Compound  Space group  System  Method  Remark  Result  experimental value
BaAlAu2Ga  I-4m2  -  PET-OMat-S (machine-learned potential)  -  bulk modulus 54 GPa  -
sphalerite-type CdTe  -  under uniaxial strain of -0.8% in the [110] direction  LDA  without LO-TO splitting  highest-frequency Γ mode without LO–TO splitting 152 cm-1  unstrained CdTe (F-43m): highest zone-centre phonon 141 cm⁻¹ (Raman scattering)
half-Heusler NbIrSn  -  -  r²SCAN  -  cell volume per atom 20 Å³ per atom  -
Cd2SnGeP4  I-4  -  PET-MAD-S 1.6 (machine-learned potential)  -  lowest Γ-point phonon frequency excluding acoustic modes (imaginary reported as negative) 62.49 cm-1; lattice thermal conductivity (κ_xx + κ_yy + κ_zz)/3 at 300 K 13.67 W m⁻¹ K⁻¹; κ_L (⊥ c, 300 K) 13.82 W m⁻¹ K⁻¹; c-axis phonon thermal conductivity κ_ph at T = 300 K 13.37 W m⁻¹ K⁻¹; average κ_L at 300 K (isotopically pure) 14.32 W m⁻¹ K⁻¹  -